First-principles data

Formula & Space group & Case & Theory & Remark & Result & experiment \\
\hline
TiSiO4 & Cmmm & - & DFT-LDA & without LO-TO splitting & highest-frequency Γ mode without LO–TO splitting 869 cm-1 & - \\
ZnSe & P63mc & -2.4% uniaxial strain along [11-20], other dimensions held & PET-MAD-S 1.6+D3(BJ) (machine-learned potential) & - & strain energy 4.537 meV/atom; uniaxial stress (tension positive) -2.740 GPa & - \\
TaPt$_5$ & C2/m & - & r2SCAN meta-GGA & - & formation energy per atom -0.6 eV per atom & - \\
Z-phase NbCrN & - & - & DFT-LDA & - & density of states within about 0.2 eV of the Fermi energy 0.380 states/eV per atom & - \\
Ni$_9$AlSn$_2$ & P4/mmm & cell parameters taken from Pt$_9$AlSn$_2$ & r2SCAN meta-GGA & - & computed energy band gap 0.0 eV & - \\
FeCo4Ni2 & R3m & -1.5% biaxial strain in the (0001) plane & DFT (PBEsol) & - & a 2.413 angstrom; cell length c 42.66 angstrom; density 9.467 g/cc; average nearest-neighbor distance ⟨d$_{NN}$⟩ 2.413 angstrom; smallest first-neighbour distance of nickel 2.413 angstrom; maximum distance from Ni to its first-shell neighbors 2.466 angstrom & - \\
PbGe$_2$Si$_5$ & Pmm2 & +1.2% axial strain in the [001] direction & DFT (PBEsol) & - & strain energy 0.879 meV/atom; uniaxial stress (tension positive) 1.110 GPa & - \\
NiCu3 & Pmm2 & - & DFT (PBEsol) & - & formation energy per atom 0.0 eV per atom & - \\
Ag$_2$InGaO$_4$ & P312 & - & r2SCAN meta-GGA & - & electron band mass 0.32 m0 & - \\
FeCl$_2$ & - & sheet, cell parameters taken from CuCl$_2$ & DFT-LDA & - & WF 5.8 eV & - \\
Al$_3$CoNi & P3m1 & - & EAM (force field) & - & polycrystalline shear modulus in the Voigt-Reuss-Hill approximation 18.31 GPa; VRH Young's modulus 51.35 GPa; C$_{11}$ 113.3 GPa; C$_{12}$ 91.99 GPa; C$_{13}$ 61.78 GPa; C$_{33}$ 129.2 GPa & - \\
GeZr$_2$C$_2$Sn & I-4m2 & - & r2SCAN meta-GGA & - & density of states within about 0.2 eV of the Fermi energy 0.457 states/eV per atom & - \\
C$_9$H$_6$FNO$_3$S & P-1 & - & DFT-LDA & - & formation energy per atom -0.3 eV per atom & - \\
Pd$_2$CuSn$_4$ & R-3m & - & PET-MAD-S 1.6 (machine-learned potential) & - & min. optical phonon freq. at Γ (imag. as negative) 56.85 cm-1 & - \\
In$_3$Al$_2$N$_2$As$_3$ & R3m & +2.4% isotropic strain within the (0001) plane & BEEF-vdW & - & computed energy band gap 0.0 eV & - \\
CoRuAs & F-43m & - & WC & - & density of states within about 0.2 eV of the Fermi energy 1.450 states/eV per atom; average Fermi velocity 3.213 10⁵ m/s; largest atomic spin magnetic moment 0.000 μB; spin polarisation in the vicinity of the Fermi level -16.56 % & - \\
Hg$_2$Mg$_2$SSe$_3$ & P3m1 & - & PET-OMAD-S (machine-learned potential) & - & formation energy per atom -0.7 eV per atom & - \\
Ga$_4$Se$_3$S & P6$_3$mc & at 1.5 GPa & rev-vdW-DF2 & - & electron band mass 0.12 m0 & - \\
6H-ZnS & - & +1.5% axial strain in the [11-20] direction & HSE06 hybrid DFT & - & V/N 20 A^3/atom & unstrained ZnS (8-layer polytype, P63mc): volume 19.71 Å³/atom (diffraction) \\
CoAuCuBi$_3$ & P-3m1 & at 6 GPa & r2SCAN meta-GGA & - & ΔV/V$_0$ -5.711 % & - \\
C$_3$H$_7$PO$_2$ & P-1 & at 3 GPa & r2SCAN+D3(BJ) & - & directionally averaged hole effective mass (harmonic mean) 1.743 m0 & - \\
Sr$_3$Cu$_2$O$_5$ & Immm & - & r2SCAN meta-GGA & - & a 3.490 angstrom; lattice parameter b 3.927 angstrom; cell length c 20.46 angstrom; density 5.565 g/cc; average nearest-neighbor distance ⟨d$_{NN}$⟩ 2.135 angstrom & - \\
C$_{15}$H$_{10}$Se$_2$ & P-1 & - & r2SCAN+D3(BJ) & - & computed smallest valence-to-conduction band gap at the same k-point 1.186 eV & - \\
TiW3C2N2 & P3m1 & - & HSE06 hybrid DFT & - & density of states within about 0.2 eV of the Fermi energy 0.216 states/eV per atom; spin polarisation in the vicinity of the Fermi level -4.03 %; largest atomic spin magnetic moment 0.526 μB & - \\
NbMnCoPt & Pmmm & - & r2SCAN meta-GGA & doubtful & compression modulus 189 GPa & - \\
WMoPt2 & P4/mmm & - & HSE12s & - & density of states within about 0.2 eV of the Fermi energy 0.523 states/eV per atom; average Fermi velocity 6.692 10⁵ m/s & - \\
HfZrNi8As4 & Cmmm & +2% biaxial strain in the (100) plane & MACE-MPA-0 (machine-learned potential) & - & strain energy 8.324 meV/atom; average of the two in-plane principal stresses (tension taken as positive) 4.802 GPa & - \\
La$_2$NiO$_4$ & I4/mmm & - & r2SCAN meta-GGA & - & a 3.885 angstrom; cell length c 12.49 angstrom; density 7.059 g/cc; average nearest-neighbor distance ⟨d$_{NN}$⟩ 2.130 angstrom; smallest first-neighbour distance of oxygen 1.942 angstrom; maximum distance from O to its first-shell neighbors 2.328 angstrom & a = 3.855, c = 12.652 Å (K2MgF4 type); La2NiO4 (Fmmm): density 7.02 g/cm³ (powder, 298 K, from literature cell parameters, X-ray density) \\
Zr$_2$N$_2$O & I4/mmm & +1% isotropic strain within the (100) plane & SCAN+rVV10 & doubtful & directionally averaged hole effective mass (harmonic mean) 0.763 m0 & - \\
KCl$_2$ & Fm-3m & - & r2SCAN+D3(BJ) & - & density of states within about 0.2 eV of the Fermi energy 2.385 states/eV per atom; average Fermi velocity 1.761 10⁵ m/s; energy per atom referenced to the C2/m structure 386.3 meV/atom & - \\
KBiSSe & R3m & R3m site ordering, fraction of unlike pairs = 50% & r2SCANh & doubtful: it includes the strain energy of another functional's geometry & energy measured from that of the R3m ordering with an unlike-pair fraction of 33% 0.015 meV/atom & - \\
Ni$_2$GaSnAl & P2$_1$/m & - & optB88-vdW & doubtful: it includes the strain energy of another functional's geometry & formation energy per atom -0.3 eV per atom & - \\